PBEsol run on tetragonal B2Te5 [I4/m] (remark: doubtful) finished: static εr = 24.4
PBEsol run on trigonal C8Si7Sn [P3m1] finished: static εr = 11.1
PBE run on orthorhombic PZT 50/50 [Pmm2], started as Pm finished: static εr = 143.2; vs experiment: PbZr0.5Ti0.5O3 (alloy): static permittivity = 625 (bulk ceramic)
PBEsol run on CuAu-ordered AsGa2P (remark: doubtful) finished: static εr = 14.3
r2SCAN run on rock-salt rubidium bromide [Fm-3m] finished: static εr = 4.8; vs experiment: static permittivity = 4.85 (NaCl structure, 309 K, at 1 MHz)
PBEsol run on monoclinic HfO6Si2 [C2] finished: static εr = 4.9
PBE run on matlockite-type FISr finished: static εr = 7.2
PBEsol run on SrMg2N2 [P4mm] finished: static εr = 23.3
PBE run on anatase (titania), +1.5% biaxial strain in the (001) plane finished: static εr = 117.6; vs experiment: unstrained TiO2 (anatase, I41/amd): static permittivity = 31 (average over directions)
PBE run on zinc-blende aluminum nitride finished: static εr = 8.6; vs experiment: AlN (F-43m): static permittivity = 8.07 (film, from the ellipsometric dielectric function)
PBEsol run on MgCdS2 [P3m1], -1% uniaxial strain along [11-20] finished: static εr = 7.9
PBE run on Ba2SnO4 [I4/mmm] finished: static εr = 19.9